* ZnCuAg<sub>3</sub> (space group Cm): PET-MAD-S 1.6 (machine-learned potential) bulk modulus B<sub>0</sub> 96 GPa
* O'3-sodium nickel oxide, under biaxial strain of +0.75% in the (001) plane: PBEsol volume per atom 9.9 A^3/atom [measured: unstrained NaNiO2 (C2/m): volume 9.98 Å³/atom (diffraction)]
* Ti<sub>5</sub>Mo<sub>4</sub>Ru (space group P4/mmm): MACE-MPA-0 (machine-learned potential) bulk modulus B<sub>0</sub> 144 GPa
* Sb2S3, sheet: PBEsol (remark: doubtful: the cells may differ in a second way, such as a distortion that only some of them made, so their differences needn't come from the stated change) electron affinity χ 4.40 eV
* PtSc<sub>2</sub>SnO<sub>6</sub> (space group R3): MACE-MPA-0 (machine-learned potential) (remark: without LO-TO splitting) ω<sub>max</sub>(Γ) 581 cm-1
* α-tungsten monoboride: PET-OMat-S (machine-learned potential) formation energy from the elements -0.35 eV atom⁻¹ [measured: formation enthalpy -63 kJ/mol, or -0.326 eV/atom (α, tetragonal Bg α-MoB-type, 298 K)]
* CsKNa<sub>2</sub>Mg<sub>4</sub>P<sub>4</sub> (space group I4mm): PBEsol formation energy from the elements -0.60 eV atom⁻¹
* Pb<sub>2</sub>ZrSnO<sub>6</sub> (space group Pm): PBE0@PBE calculated lowest direct band-gap energy E<sub>dir</sub> 4.511 eV
* CaPbCl<sub>4</sub> (space group C2/m): HSE06 calculated lowest direct band-gap energy E<sub>dir</sub> 4.636 eV
* MnB4 (space group Immm): N12 magnetization M 0.10 μB/atom
* BeCdO<sub>2</sub> (space group I-42d): mBJ calculated lowest direct band-gap energy E<sub>dir</sub> 3.205 eV
* σ-Ta<sub>2</sub>Al, +3.6% biaxial strain in (110), no Poisson relaxation: PBEsol density of electronic states g(E) within roughly 0.4 eV on either side of the Fermi level 0.673 states/eV per atom, E<sub>strained</sub> − E<sub>unstrained</sub> 53.91 meV per atom, mean in-plane stress σ<sub>∥</sub> (positive = tensile) 13.24 GPa
* TiPtGe (space group P4/nmm): PBEsol+DMFT largest long-lived d-shell local moment in the paramagnetic state 0.000 μ_B, maximum equal-time d-shell moment 1.563 μ_B, quasi-particle mass in units of the bare band mass 1.080
* In<sub>3</sub>AlAs<sub>2</sub>Sb<sub>2</sub> (space group P-4m2): MACE-MPA-0 (machine-learned potential) (remark: without LO-TO splitting) ω<sub>max</sub>(Γ) 299 cm-1
* Ca3SnSe4 (space group P4/mmm): HSE06 calculated electronic band gap 0.77 eV
* C2H5F6N2Bi (space group P21/c): PBE0 calculated lowest direct band-gap energy E<sub>dir</sub> 5.285 eV
* Mg<sub>3</sub>ZnV<sub>2</sub>O<sub>8</sub> (space group R-3m), +1.2% strain applied along the [0001] axis: HSE06 calculated electronic band gap 0.00 eV
* Al<sub>5</sub>P<sub>4</sub>As (space group R-3m): MACE-MPA-0 (machine-learned potential) formation energy from the elements -0.32 eV atom⁻¹
* Pb<sub>2</sub>Cd<sub>2</sub>SnSe<sub>5</sub> (space group P-1), under an applied pressure of 1 GPa: r2SCAN hole conductivity effective mass (directional harmonic mean) 0.357 m₀
* Fe2Si (space group P-3m1), +1.6% uniaxial strain along [0001], other dimensions held: LDA+SOC density of electronic states g(E) within roughly 0.2 eV on either side of the Fermi level 0.707 states/eV per atom, largest single-site spin moment (m<sub>max</sub>) 2.417 μ_B, maximum magnitude of the site-projected orbital moment 0.050 μ_B
* Co<sub>5</sub>PdPt<sub>2</sub> (space group R3m): r2SCAN density of electronic states g(E) within roughly 0.2 eV on either side of the Fermi level 0.838 states/eV per atom, spin polarisation near the Fermi level -54.53 %, largest single-site spin moment (m<sub>max</sub>) 2.087 μ_B
* Fe<sub>3</sub>Pt<sub>4</sub>Cu (space group P4/mmm): LDA magnetization M 1.19 μB/atom
* C<sub>6</sub>H<sub>16</sub>O<sub>14</sub> (space group P-1), under biaxial strain of -1.5% in the (001) plane: HSE06+D3(BJ) calculated electronic band gap 6.75 eV
* C<sub>54</sub>H<sub>58</sub>Sn<sub>2</sub> (space group P-1): r2SCAN+D3(BJ) electron band mass 1.29 m₀